Computed values

Task: estimate the SevenNet-0 (machine-learned potential) result for HfZrTiN3 (I4mm).
Answer: formation energy -1.76 eV/atom

Q: What does PBEsol give for W3Si (Pm-3n) (on the lattice of Cr3Si)?
A: The density of states within about 0.2 eV of the Fermi level is 0.315 states/eV per atom.

Q: What does PBEsol give for Cu3AlRh2O6 (C2/m)?
A: The formation energy is -1.18 eV/atom.

Task: estimate the revPBE result for platinum.
Answer: density of states within about 0.2 eV of the Fermi level 1.932 states/eV per atom and mean Fermi velocity 3.984 10⁵ m/s

Task: estimate the PBEsol result for rock-salt yttrium monoselenide.
Answer: density of states within about 0.2 eV of the Fermi level 0.484 states/eV per atom, mean Fermi velocity 8.709 10⁵ m/s, shear modulus (Hill average) 35.84 GPa, Young's modulus (Hill average) 94.61 GPa, elastic constant C11 221.0 GPa and elastic constant C12 20.89 GPa

In the lab, ZnTe (F-43m) at ambient pressure shows a volume of 28.08 Å³/atom (diffraction).
Task: estimate the PBEsol result for zinc telluride (at 1.5 GPa).
Answer: volume 27.2 Å³/atom

Q: What does r2SCAN give for niobium dicarbide (P6/mmm)?
A: The volume is 9.1 Å³/atom.

In experiments on unstrained Na3SbSe4 (I-43m), the volume is 26.38 Å³/atom (diffraction).
Task: estimate the r2SCAN result for cubic sodium selenoantimonate (+1% biaxial strain in the (001) plane).
Answer: volume 26.5 Å³/atom